First-principles data

Crystal & Space group & System & Theory & Remark & Result & measured \\
\hline
orthorhombic Ru2Sn3 & - & - & r²SCAN & - & net moment 0.0 μB/atom & - \\
rhombohedral N8Sc5Ti3 & #166 & - & GGA-PBEsol & - & phonon-limited resistivity at 300 K 13 μΩ cm & - \\
orthorhombic Co4P4Sc3 & #71 & gap: HSE06, wavelength: 365, period: 100, width: 30, height: 150 & PBEsol, with independent particles & - & film's refractive index n at 365 nm 2.67; film's extinction coefficient k at 365 nm 2.33 & - \\
wurtsalt N2ZnZr & - & - & r²SCAN & - & lattice thermal conductivity in its best direction at 300 K by the Boltzmann equation in r2SCAN 8.28 W/(m K) & - \\
tetragonal As4Cd2SiSn & #82 & - & r2SCAN+rVV10 & - & lattice thermal conductivity along a at 300 K by the Boltzmann equation in r2SCAN 6.15 W/(m K); lattice thermal conductivity along b at 300 K by the Boltzmann equation in r2SCAN 6.15 W/(m K); lattice thermal conductivity along c at 300 K by the Boltzmann equation in r2SCAN 5.59 W/(m K); free path beyond which half of the heat is carried at 300 K by the Boltzmann equation in r2SCAN 215.4 nm; mean lattice thermal conductivity with one isotope of each element at 300 K by the Boltzmann equation in r2SCAN 6.04 W/(m K); share of the heat-carrying phonons' scattering that is by four-phonon collisions at 300 K by the Boltzmann equation in r2SCAN 15.5 % & - \\
monoclinic BiInSe3 & #11 & - & r2SCAN+rVV10 & - & lattice thermal conductivity in its best direction at 300 K by the Boltzmann equation in r2SCAN 1.40 W/(m K) & - \\
hexagonal FLaO3Si & #190 & - & HSE & - & calculated band gap 7.3 eV & - \\
monoclinic LaNaO6SbSc & #7 & (010) slab & r²SCAN & - & surface energy 1.4 J/m2 & - \\
monoclinic calcium monoaluminate (CaAl2O4) & #11 & - & r2SCAN+rVV10 & - & volume 10 Å³/atom & CaAl2O4 (P21/c): volume 12.76 Å³/atom (diffraction) \\
orthorhombic Ca2Ni2Zn & #71 & - & r²SCAN & - & density 4.63 g/cm³; energy above competing phases -5 meV/atom; cohesive energy 3.18 eV/atom; states at Fermi level 0.51 per eV per atom & - \\
Ba2La2O5 & Pnma & - & Boltzmann equation in r2SCAN & - & share of the lattice thermal conductivity that is tunnelling between modes at 300 K by the Boltzmann equation in r2SCAN 39.94 %; ratio of the lattice thermal conductivity in r2SCAN at 300 K in the best direction to that in the worst 1.12; lattice thermal conductivity in r2SCAN at 300 K in the worst direction 1.10 W/(m K); mean width of the phonons, as a share of their frequency, in r2SCAN at 300 K 6.2 %; mean lattice thermal conductivity at 300 K by the Boltzmann equation in r2SCAN 1.17 W/(m K) & - \\
tetragonal La5SbTe4 & #87 & - & r2SCAN+rVV10 & - & density 6.49 g/cm³; energy above competing phases 1 meV/atom; cohesive energy 5.19 eV/atom; states at Fermi level 0.59 per eV per atom & - \\
cubic Al2CuS4 & #227 & - & r²SCAN & - & rise of the highest Raman-active line for 1% of linear compression 15.7 cm⁻¹ & - \\
trigonal As2MgO6 & #162 & (10-12) slab & r²SCAN & - & surface energy 0.9 J/m2 & - \\
monoclinic Lu2O7V2 & #12 & - & an independent-particle absorption spectrum (r2SCAN, shifted to HSE06's gap) & - & long-wave birefringence by independent particles 1.348; spread of the onset of absorption between polarisations 0.05 eV; long-wave refractive index by independent particles 2.61; electronic permittivity by independent particles 6.83; limiting solar efficiency of a film 50 nm thick 16.7 %; calculated height of the onset of absorption above the band gap 0.21 eV & - \\
monoclinic Ba2Cu2S3 & #12 & - & r2SCAN with the gap of HSE06, with independent particles & - & highest principal refractive index at 1550 nm 2.48 & - \\
tetragonal Ag2MgSiTe4 & #82 & (102) slab & r²SCAN & - & surface energy 0.4 J/m2 & - \\
Ga3Se & R-3m & (10-11) surface & r2SCAN+rVV10 & - & surface energy 0.5 J/m2 & - \\
monoclinic FeO6V2 & #15 & - & HSE06, on the structure from r2SCAN+U & - & electronic permittivity in HSE06 4.30 & - \\
monoclinic AsCd2P3Si2 & #5 & - & r2SCAN+rVV10 with the gap of HSE06, with independent particles & - & highest principal refractive index at 1550 nm 3.14 & - \\
monoclinic Ca5O6V & #12 & - & Boltzmann equation in the hybrid HSE06 & without scattering by spins & ratio of the lattice thermal conductivity in HSE06 at 300 K in the best direction to that in the worst 1.16; lattice thermal conductivity in HSE06 at 300 K in the worst direction 14.84 W/(m K); mean lattice thermal conductivity at 300 K by the Boltzmann equation in HSE06 15.87 W/(m K) & - \\
orthorhombic GeLi2Te4Tl2 & #72 & - & r2SCAN+rVV10 & - & energy of formation -0.5 eV/atom & - \\
orthorhombic B2MoV & #38 & - & isotropic Eliashberg theory in r2SCAN & - & superconducting temperature by isotropic Eliashberg theory 1.2 K & - \\
orthorhombic FeO8Si2Sr3 & #26 & - & r2SCAN+U & - & energy of formation -3.0 eV/atom & - \\
Hf4TiN4 & I4/m & wavelength: 633, thickness: 10 & GGA-PBEsol & - & least plasma energy over polarisations 2.73 eV; ratio of the second-greatest to the greatest of the three principal plasma energies 1; reflectance at 633 nm 67 %; plasmonic quality −ε1/ε2 at 633 nm 0.32; lightness L* 85; redness a* -3 & - \\
CsCl-type ruthenium monosilicide & - & (100) slab & r²SCAN & - & work function 4.7 eV & - \\
Ba2ZnO3 & C2/c & - & HSE & - & lattice thermal conductivity along a at 300 K by the Boltzmann equation in HSE06 1.62 W/(m K); lattice thermal conductivity along b at 300 K by the Boltzmann equation in HSE06 1.56 W/(m K); lattice thermal conductivity along c at 300 K by the Boltzmann equation in HSE06 1.78 W/(m K); free path beyond which half of the heat is carried at 300 K by the Boltzmann equation in HSE06 24.3 nm; mean lattice thermal conductivity with one isotope of each element at 300 K by the Boltzmann equation in HSE06 1.66 W/(m K); share of the heat-carrying phonons' scattering that is by four-phonon collisions at 300 K by the Boltzmann equation in HSE06 9.8 % & - \\
orthorhombic N3NaSi2 & #36 & - & HSE & - & electronic permittivity 3.83; lowest optical vibration at Γ 202 cm⁻¹; highest vibration at Γ, with the longitudinal shift 1273 cm⁻¹ & - \\
monoclinic O11Sr4V4 & #5 & - & r2SCAN, with HSE06's ε∞ & - & static permittivity 17 & - \\
monoclinic palladium diselenide & - & (110) slab & r²SCAN & - & surface energy 0.7 J/m2 & - \\
AlSnF5 & Immm & - & r2SCAN+rVV10 & - & volume 15 Å³/atom & - \\
hexagonal GeMg2Rh & #194 & - & r²SCAN & - & calculated band gap 0.0 eV & - \\